- PbTi3O7 in P21/m, +1.5% uniaxial strain along [010]: DFT-HSE06 computed lowest direct band-gap energy E<sub>dir</sub> 3.640 eV
- PbFCl-type BaFI: HSEsol computed lowest direct band-gap energy E<sub>dir</sub> 4.790 eV
- C<sub>18</sub>H<sub>12</sub>N<sub>4</sub> in No. 2, at 2 GPa: HSE06+D3 computed lowest direct band-gap energy E<sub>dir</sub> 2.117 eV
- HfSnS4 in C2/m, +3% biaxial strain in the (100) plane: sX-LDA computed lowest direct band-gap energy E<sub>dir</sub> 0.781 eV
- α-Bi<sub>2</sub>SeO<sub>5</sub>, [001]–[100] shear strain: +3.6%: DD-RSH-CAM computed lowest direct band-gap energy E<sub>dir</sub> 4.992 eV
- vacancy-ordered double perovskite rubidium hexachloroplatinate(IV), ε<sub>biax</sub> = +0.5% in the (001) plane: DFT-HSE06 computed lowest direct band-gap energy E<sub>dir</sub> 3.277 eV
- BaTa<sub>2</sub>Se<sub>2</sub>S<sub>4</sub> in No. 8, at 0.5 GPa: GW (G0W0@PBEsol) computed lowest direct band-gap energy E<sub>dir</sub> 2.043 eV
- As<sub>2</sub>S<sub>3</sub> (diarsenic trisulfide) in No. 62: PBE0 computed lowest direct band-gap energy E<sub>dir</sub> 2.616 eV [measured: As2S3 (phase not stated): smallest direct gap 2.9 eV (single crystal, 10 K, strong direct-transition edge, optical absorption)]
- alpha-cadmium diphosphide, ε<sub>biax</sub> = +2% in the (100) plane: DFT-HSE06 computed lowest direct band-gap energy E<sub>dir</sub> 2.167 eV, harmonic average of the effective mass of holes over crystal directions 0.556 m₀, E<sub>strain</sub> 5.145 meV/atom, mean biaxial stress (tension positive) 1.929 GPa [measured: unstrained CdP2 (P43212): band gap 2.02 eV (single crystal, 293 K)]
- B<sub>2</sub>NSb, two-dimensional (2D) nanosheet, biaxial strain ε<sub>∥</sub> = +1.5%: PBE0@PBE computed lowest direct band-gap energy E<sub>dir</sub> 1.628 eV
- C<sub>10</sub>H<sub>12</sub>N<sub>2</sub> in No. 9, at 1 GPa: r²SCAN0 computed lowest direct band-gap energy E<sub>dir</sub> 4.810 eV
- ordered SnSe<sub>0.5</sub>Te<sub>0.5</sub> in No. 8: B3LYP computed lowest direct band-gap energy E<sub>dir</sub> 1.534 eV, median of the optical transition energies 3.324 eV
- Cd<sub>5</sub>Hg<sub>2</sub>Te<sub>7</sub> in No. 160: DFT-HSE06 computed lowest direct band-gap energy E<sub>dir</sub> 0.838 eV
- WS<sub>2</sub> (tungsten disulphide), two-dimensional (2D) nanosheet, biaxial strain ε<sub>∥</sub> = +1%: DFT-HSE06 computed lowest direct band-gap energy E<sub>dir</sub> 2.105 eV
- NaH<sub>6</sub>PO<sub>6</sub> in No. 19: N12 computed lowest direct band-gap energy E<sub>dir</sub> 5.800 eV
- Sr<sub>3</sub>GeO<sub>5</sub> in No. 215: AM05 computed lowest direct band-gap energy E<sub>dir</sub> 2.425 eV